Calculated properties

With PET-OMat-S (machine-learned potential), we obtain for Ge$_4$S$_3$Te in C2/c (remark: doubtful: it relaxed to a cell whose proportions differ from the given one's by over 8%) a wavenumber of the lowest-lying optical phonon at the Brillouin zone centre (negative if imaginary) of -106.3 1/cm.
With r2SCAN, we obtain for Ta$_3$NbW$_2$C$_3$ in P3m1 (ordered P3m1 structure with 0% unlike-atom pairs) a cell volume per atom of 13.4 A^3/atom.
With r2SCAN, we obtain for PtTe$_2$ in Pa$\bar{3}$ a cell volume per atom of 24.5 A^3/atom. In experiments on PtTe2 (P-3m1), the volume is 24.43 Å³/atom (diffraction).
With PBEsol+DMFT, we obtain for WV$_3$O$_8$ in Immm a largest persistent d-electron local moment in the paramagnet of 1.909 μ_B and a maximum instantaneous local moment of a d shell of 2.211 μ_B.